M'-yttrium tantalate; r2SCAN+rVV10; net magnetization 0.00 μ_B/atom
Ca₃N₃Ni₄Si₄ (I4/mmm, tetragonal), (001) face, slab: large; learned potential, on a structure that it relaxed and DFT didn't; E_ads(H) from an ML potential on its own relaxed geometry without DFT relaxation 0.03 eV
CoNbSn (F4̄3m, cubic); r²SCAN; modulus of rigidity (G) 86 GPa; E 220 GPa
GaSrZn₃ (I4̄m2, tetragonal), (110) face; r²SCAN; electron work function 3.63 eV
Ba₂CaP₂ (P2₁/c, monoclinic); DD-r2SCANH with spin-orbit coupling; theoretical E_g 2.51 eV
CuMg₃Sc₄ (P4/mmm, tetragonal); PBEsol; net magnetization 0.00 μ_B/atom
InN₃Sc₄ (P6₃/mmc, hexagonal); PBEsol; volume per atom 13.9 Å³/atom
As₃SeZr₂ (P4/nmm, tetragonal); r²SCAN; net magnetization 0.00 μ_B/atom
Ge₃PdSr₃ (C2/m, monoclinic); r2SCAN+rVV10; net magnetization 0.00 μ_B/atom
Co₂Fe (I4/mmm, tetragonal), (102) face; r²SCAN; electron work function 4.49 eV
CaRh₄₈W₁₅ (Fmm2, orthorhombic); PBEsol; net magnetization 0.00 μ_B/atom
Ag2CdSiSe3S (Pc); G₀W₀@r2SCAN (with r2SCAN's spin-orbit coupling added); theoretical spin-orbit-corrected G0W0 minimum direct gap 2.22 eV; theoretical difference between the direct and fundamental band gaps (G0W0+SOC) 0.12 eV
Cs₇I₂₄MnPd₄ (Cm, monoclinic); HSEsol; net magnetization 0.14 μ_B/atom
Li₄SiZn (P6/mmm, hexagonal); r²SCAN; volume per atom 14.1 Å³/atom
Rb16K7AgRh8Cl48 (P-3m1); HSEsol; net magnetization 0.00 μ_B/atom
HfTeO5 (Cc); DD-r2SCANH with spin-orbit coupling; theoretical E_g 3.94 eV
I₄K₆O (R3̄c, rhombohedral); HSE06; theoretical E_g 3.13 eV
C₂SiV₄ (Cmcm, orthorhombic), Beᵢ center; r²SCAN; binding energy of an extra beryllium atom to the host lattice -2.28 eV; relaxation volume Ω_rel of an interstitial beryllium atom 9.0 Å^3; difference in total cell magnetic moment (with minus without one interstitial Be atom) 0.00 μ_B
sodium antimony disulfide (C2/m, monoclinic); HSE06; theoretical E_g 0.87 eV; vs experimental value: NaSbS2 (C2/c): optical gap = 1.73 eV (at room temperature, by diffuse reflectance, on a powder)
Ag₄S₅Te (I4/m, tetragonal), (301) face; r²SCAN; surface energy γ 0.38 J/m2
AuBiMo₂O₈ (C2/m, monoclinic); r2SCAN+rVV10; mass per unit volume 7.58 g/cm3; ΔE vs. competing phases 58 meV/atom; atomisation energy per atom 5.11 eV atom⁻¹
Ag₃Te₃Y (R3̄, rhombohedral); DD-r2SCANH with spin-orbit coupling; theoretical E_g 1.64 eV
ScO (Pmmn); r²SCAN; elongation of the Wulff polyhedron 1; flatness of the crystal's equilibrium form 1.04; percentage area of the main crystallographic form in the equilibrium habit 52 %; weighted surface energy γ̄ (Wulff shape) 0.972 J/m2; formation energy of a 5 nm nanoparticle -3.016 eV atom⁻¹; sphericity of the Wulff shape 0.86
2H-CuO₂Y, neutral v_{O} center, under oxygen-rich conditions; HSE06; formation energy 5.42 eV